In experiments on undoped AgAlSe2 (I-42d), the band gap is 2.7 eV (powder, diffuse reflectance). optB86b-vdW predicts that a Zn dopant on an Ag site in chalcopyrite silver aluminium selenide in I-42d, #122 (1 out of 10) has a calculated widest gap in the density of states around E_F of 1.044 eV and a calculated HOMO-LUMO gap of 0.000 eV.
MVS gives a neutral O vacancy (site 4 of 6) in SnTaNbO6 in Cm, #8 (27 atoms/cell) a calculated widest gap in the density of states around E_F of 1.502 eV and a calculated HOMO-LUMO gap of 0.812 eV.
HSE gives a Ga dopant on a Si site (site 3 of 5) in Sn3Si5Ge8 in Pm, #6 (1 out of 10) a calculated widest gap in the density of states around E_F of 0.438 eV and a calculated HOMO-LUMO gap of 0.000 eV.
HSE predicts that a neutral native Rb interstitial in Rb2P3 in Fmmm, #69 (30 atoms/cell) has a calculated widest gap in the density of states around E_F of 0.973 eV and a calculated HOMO-LUMO gap of 0.000 eV.
HSE predicts that an As dopant on a Se site (site 2 of 3) in Cd5ZnSe5Te in P3, #143 (1 out of 15) has a calculated widest gap in the density of states around E_F of 0.950 eV, a calculated HOMO-LUMO gap of 0.000 eV, a total spin magnetic moment of the cell of 1 μ_B and a maximum local spin moment of 0.233 μ_B.
HSE predicts that a neutral Na-on-Lu antisite in NaCaLuH6 in P-6 (54-atom cell) has a calculated widest gap in the density of states around E_F of 4.080 eV and a calculated HOMO-LUMO gap of 0.000 eV.
LDA predicts that CdZn5SSe5 in Cm has a calculated widest gap in the density of states around E_F of 0.973 eV and a calculated HOMO-LUMO gap of 0.973 eV.
In the lab, Li4Ti5O12 (alloy, Fd-3m) shows a band gap of 3.14 eV (film, 295 K, spectroscopic ellipsometry). r2SCAN+D3(BJ) predicts that a Nb dopant on a Ti site (site 1 of 3) in Li4Ti5O12 in C2/c, #15 (1 out of 10) has a calculated widest gap in the density of states around E_F of 3.151 eV and a calculated HOMO-LUMO gap of 0.000 eV.
r²SCAN gives a Te dopant on an I site (site 1 of 2) in NaTl2BiI6 in R3, #146 (1 out of 18) a calculated widest gap in the density of states around E_F of 1.756 eV and a calculated HOMO-LUMO gap of 0.536 eV.
In experiments on BaAg2GeS4 (I-42m), the optical gap is 2.02 eV (at room temperature, by diffuse reflectance, on a polycrystalline sample). rev-vdW-DF2 gives BaAg2GeS4 in I222, #23 a calculated widest gap in the density of states around E_F of 0.537 eV and a calculated HOMO-LUMO gap of 0.537 eV.
HSEsol gives a neutral S vacancy in Tl3TaS3Se in R3m (32-atom cell) a calculated widest gap in the density of states around E_F of 1.200 eV and a calculated HOMO-LUMO gap of 1.067 eV.
DD-r2SCANH gives a Ge dopant on a Sb site in BaSb2B2O7 in R32, #155 (1 out of 8) (remark: doubtful) a calculated widest gap in the density of states around E_F of 3.087 eV.
HSE gives Br substituting for S in BaAgSF in P4/nmm (1 in 8) a calculated widest gap in the density of states around E_F of 2.347 eV and a calculated HOMO-LUMO gap of 0.000 eV.
DD-PBE0 gives Ga7PAs6 in Cm, #8 a calculated widest gap in the density of states around E_F of 1.214 eV and a calculated HOMO-LUMO gap of 1.214 eV.
HSE predicts that a neutral Se-on-Au antisite in Cs5AuO2Se in P4/mmm, #123 (36 atoms/cell) (remark: doubtful: differences from other cells or methods may come from unequal k-meshes, smearings or other settings) has a calculated widest gap in the density of states around E_F of 1.165 eV and a calculated HOMO-LUMO gap of 1.165 eV.
DD-r2SCANH predicts that a neutral Zn-on-Ca antisite in BaCaZnSb2 in Cmc21 (30-atom cell) has a calculated widest gap in the density of states around E_F of 0.701 eV and a calculated HOMO-LUMO gap of 0.701 eV.
r²SCAN predicts that a neutral Cd vacancy (site 7 of 7) in Cd7HgS7Se in R3m, #160 (48 atoms/cell) (remark: doubtful) has a calculated widest gap in the density of states around E_F of 0.672 eV.
DD-r2SCANH gives neutral Li at an interstitial site in MgHfTi2O7 in C2, #5 (33 atoms/cell) a calculated widest gap in the density of states around E_F of 3.880 eV, a calculated HOMO-LUMO gap of 2.137 eV, a total spin magnetic moment of the cell of 1 μ_B and a maximum local spin moment of 0.449 μ_B.
r2SCANh gives Ce substituting for La in MgLa2TiO6 in P21/c (1 in 8) a calculated widest gap in the density of states around E_F of 2.770 eV, a calculated HOMO-LUMO gap of 1.845 eV, a total spin magnetic moment of the cell of 1 μ_B and a maximum local spin moment of 0.920 μ_B.
PBE0 gives a Ca dopant on a Sr site in Ba2SrTeO6 in R-3, #148 (1 out of 4) a calculated widest gap in the density of states around E_F of 5.989 eV and a calculated HOMO-LUMO gap of 5.989 eV.
In the lab, undoped Zn2SiO4 (willemite, R-3) shows a band gap of 5.4 eV. optB88-vdW gives an As dopant on a Zn site (site 2 of 3) in zinc silicate-V in Imma, #74 (1 out of 8) a calculated widest gap in the density of states around E_F of 2.488 eV and a calculated HOMO-LUMO gap of 0.000 eV.
PBE0 predicts that a Ru dopant on a Pt site in pyrite platinum pernitride (1 out of 8) (remark: doubtful: the run may have ended in a false, metastable or unconverged electronic or spin state) has a calculated widest gap in the density of states around E_F of 1.361 eV, a calculated HOMO-LUMO gap of 0.000 eV, a total spin magnetic moment of the cell of 0.250 μ_B and a maximum local spin moment of 0.015 μ_B.
HSE predicts that RbKS in Pnma has a calculated widest gap in the density of states around E_F of 3.235 eV and a calculated HOMO-LUMO gap of 3.235 eV.
HISS gives PbSnSSe in P2/m, #10 a calculated widest gap in the density of states around E_F of 0.239 eV and a calculated HOMO-LUMO gap of 0.239 eV.
GW (G0W0 from r2SCAN) predicts that Ba2LaFeO6 in Fm-3m, #225 has a calculated widest gap in the density of states around E_F of 1.756 eV and a calculated HOMO-LUMO gap of 1.756 eV.
HSE gives K2B2S7 in P-1, #2 a calculated widest gap in the density of states around E_F of 3.734 eV and a calculated HOMO-LUMO gap of 3.734 eV.
r²SCAN predicts that a neutral Tl-on-K antisite in K2TlCl3 in Immm, #71 (30 atoms/cell) has a calculated widest gap in the density of states around E_F of 4.165 eV and a calculated HOMO-LUMO gap of 4.165 eV.
Experimentally, undoped Cu3PSe4 (Pmn21) has a band gap of 1.35 eV (optical band gap). HSE gives a Pd dopant on a Cu site (site 1 of 2) in enargite-type copper selenophosphate (1 out of 12) a calculated widest gap in the density of states around E_F of 0.877 eV and a calculated HOMO-LUMO gap of 0.000 eV.
HSE gives a neutral In vacancy (site 3 of 5) in In5Al3P8 in Cm (32-atom cell) (remark: doubtful: the moment doesn't fit the electron count, so bands are partly filled on this k-mesh) a calculated widest gap in the density of states around E_F of 1.128 eV, a calculated HOMO-LUMO gap of 0.000 eV, a total spin magnetic moment of the cell of 1.5 μ_B and a maximum local spin moment of 0.342 μ_B.
LDA gives BiGaO3 in R-3 (remark: doubtful: it relaxed to a cell whose proportions differ from the given one's by over 8%) a calculated widest gap in the density of states around E_F of 2.699 eV and a calculated HOMO-LUMO gap of 2.699 eV.
BEEF-vdW predicts that LuBi2O4At in P4/mmm has a calculated widest gap in the density of states around E_F of 0.647 eV and a calculated HOMO-LUMO gap of 0.647 eV.
optB88-vdW gives a Mo dopant on a Ta site in KLa2TaO6 in R3, #146 (1 out of 4) a calculated widest gap in the density of states around E_F of 2.350 eV and a calculated HOMO-LUMO gap of 0.182 eV.